[rVV10] C14H22Cl2Cu2N4O2 [P-1], at 6 gigapascals (remark: doubtful: the cell isn't fully relaxed): computed VBM–CBM gap = 0.83 eV
[HSE06+D3] Kr [P6_3/mmc], at 2 gigapascals: computed VBM–CBM gap = 8.85 eV; vs experiment: Kr (solid, Fm-3m) at ambient pressure: band gap 11.61 eV
[HSE] intermetallic CoCu2Al4 [Cmmm]: computed VBM–CBM gap = 0.00 eV
[GW (G0W0 from r2SCAN)] Ag2O3SeSiSr [P1]: computed VBM–CBM gap = 2.26 eV
[GGA-PBEsol] intermetallic Fe3PtNi2 [Pmma]: computed VBM–CBM gap = 0.00 eV
[HSE06+D3] C20H28Br2O4 [P2_1/c], at 4 gigapascals: computed VBM–CBM gap = 4.76 eV
[GGA-PBEsol] BaNaBiS3 [P21/m], on the lattice of BaAgBiS3: computed VBM–CBM gap = 1.48 eV
[evGW0@r2SCAN] strontium titanium oxide (SrTi3O7) [P2_1/m]: computed VBM–CBM gap = 4.82 eV
[PBEsol+DMFT] ruthenium germanide (RuGe) [P6_3/mmc], NiAs-type before relaxation: computed VBM–CBM gap = 0.00 eV; vs experiment: RuGe (B20 cubic, P213): band gap 0.15 eV (ceramic, electrical resistivity)
[TASK] Sr2MgH6 [P-3m1], +1% uniaxial strain along [11-20]: computed VBM–CBM gap = 4.51 eV
[HSE06+D3] C2H5N3O3 [Cc]: computed VBM–CBM gap = 4.63 eV
[HSE] face-centered tetragonal In, +3% strain along [001], no Poisson relaxation: computed VBM–CBM gap = 0.00 eV; vs experiment: unstrained In (I4/mmm): band gap 0 eV (a metal, no gap)
[OFR2] Cd2Ge3O8 [C2/m]: computed VBM–CBM gap = 1.78 eV
[r²SCAN] CoNi2Sn [P4/mmm]: computed VBM–CBM gap = 0.00 eV
[HSE] CCl6TeZn6 [P4/mmm]: computed VBM–CBM gap = 0.00 eV
[LDA] ordered In0.75Al0.25P0.75As0.25 [Cm], +2.4% isotropic strain within the (010) plane: computed VBM–CBM gap = 0.43 eV
[HISS+SOC] CdHg3Te4 [I-42m], -1% biaxial strain in the (100) plane: computed VBM–CBM gap = 0.34 eV
[mBEEF] intermetallic Cu3In [Fm-3m]: computed VBM–CBM gap = 0.00 eV
[HSE] HfOSe [P4/nmm], -0.75% isotropic strain within the (110) plane: computed VBM–CBM gap = 1.57 eV
[DD-RSH-CAM] C5H3I2N [Fmm2], +1.5% uniaxial strain parallel to [100]: computed VBM–CBM gap = 5.46 eV
[WC] Sr2PtCoSi2 [P-4m2], +1.6% biaxial strain in the (001) plane: computed VBM–CBM gap = 0.00 eV
[GGA-PBEsol] strontium tin oxide (Sr2SnO4) [P4_2/ncm], (001) biaxial strain, ε∥ = +3.6%, ε⊥ = 0: computed VBM–CBM gap = 2.29 eV; vs experiment: unstrained Sr2SnO4 (Cmce): optical gap 4.6 eV (roughly, at an unstated temperature, by optical absorption)
[LDA] hafnium oxide (HfO2) [Fm-3m], with the lattice vectors of AmO2: computed VBM–CBM gap = 3.20 eV; vs experiment: unstrained HfO2 (phase not stated): band gap 5.8 eV (approximate value)
[HSE] ordered In0.375Al0.625As0.375Sb0.625 [R3m]: computed VBM–CBM gap = 0.36 eV